Simulation summary

| Formula | Space group | System | Method | V/N [A^3/atom] | observed |
|---|---|---|---|---|---|
| zircon-type LuVO4 | I41/amd | +3% uniaxial strain along [001] | r²SCAN | 12.9 | unstrained LuVO4 (I41/amd): volume = 12.80 Å³/atom (298 K, diffraction) |
| Zn<sub>6</sub>WO<sub>8</sub> | #225 | - | PBE+U | 10.8 | - |
| CuSbTe<sub>2</sub> | #62 | - | PET-OMAD-S+D3(BJ) (machine-learned potential) | 26.6 | - |
| FeCo<sub>2</sub>Ni | #12 | -1.5% uniaxial strain along [010] | PET-OMat-S (machine-learned potential) | 11.0 | - |
| ordered In<sub>0.5</sub>Ga<sub>0.5</sub>Te | #186 | - | PET-OMAD-S+D3(BJ) (machine-learned potential) | 30.3 | - |
| zinc-blende ZnS | F-43m | at 2 GPa | GGA-PBEsol | 19.1 | ZnS (F-43m) at ambient pressure: volume = 19.09 Å³/atom (diffraction) |
| Hf<sub>2</sub>CoNi<sub>2</sub>Si<sub>4</sub> | #44 | - | PET-OMat-S (machine-learned potential) | 15.5 | - |
| Ca2Cu6P5 | I4/mmm | -2% biaxial strain in the (001) plane | PET-OMat-S (machine-learned potential) | 14.9 | - |